DFT results

Q: What does MEAM (force field) give for FePt5 (space group #12) ((100) biaxial strain, ε = -2%)?
A: The V/N is 14.4 Å^3/atom.

Q: What does DFT (PBEsol) give for FeCu2 (space group #69) (remark: not the ground state)?
A: The V/N is 11.2 Å^3/atom.

Q: What does rigid-ion Morse (force field) give for ordered Zr0.5Ti0.5O2 (space group #47) (+2.4% [010] uniaxial strain)?
A: The V/N is 11.9 Å^3/atom.

Task: estimate the PET-OMAD-S (machine-learned potential) result for LuGaSn2 (space group #129).
Answer: V/N 22.4 Å^3/atom

Task: estimate the rev-vdW-DF2 result for As2Te5 (space group C2/m) (-1% biaxial strain in the (100) plane).
Answer: V/N 30.4 Å^3/atom

Q: What does DFT (r2SCAN) give for ordered ScSe0.2S0.8 (space group #71)?
A: The V/N is 18.2 Å^3/atom.

Task: estimate the DFT (PBEsol) result for Sc2Co4SnGe (space group #129).
Answer: V/N 13.5 Å^3/atom

Task: estimate the DFT (r2SCAN) result for NaFeP (space group #129) (at p = 1.5 GPa).
Answer: V/N 15.3 Å^3/atom

Q: What does DFT (PBEsol) give for Sc2Sn3 (space group Immm)?
A: The V/N is 23.6 Å^3/atom.

Task: estimate the DFT (PBEsol) result for In2CuO4 (space group I4/mmm).
Answer: V/N 11.5 Å^3/atom
In experiments on it, the volume is 13.51 Å³/atom (diffraction).

Q: What does DFT (PBEsol) give for IrPtCuAl6 (space group P4mm)?
A: The V/N is 16.8 Å^3/atom.

Task: estimate the DFT (PBEsol) result for Ti5NbCo6 (space group #71).
Answer: V/N 12.7 Å^3/atom

Task: estimate the DFT (r2SCAN) result for Cu2Ni3Sn2 (space group #12) (at p = 3 GPa).
Answer: V/N 15.3 Å^3/atom

Task: estimate the r²SCAN+D3(BJ) result for C8H10N2 (space group #14) (at p = 6 GPa).
Answer: V/N 6.9 Å^3/atom
As measured, C8H10N2 (P21/c) at ambient pressure has a volume of 9.35 Å³/atom (295 K, diffraction).

Task: estimate the HSE12s result for Rh2Mg3 (space group P-3m1).
Answer: V/N 17.5 Å^3/atom

Q: What does r²SCAN+rVV10 give for WSe2F2 (space group #63) (remark: doubtful: two programs disagree under rev-vdW-DF2)?
A: The V/N is 22.7 Å^3/atom.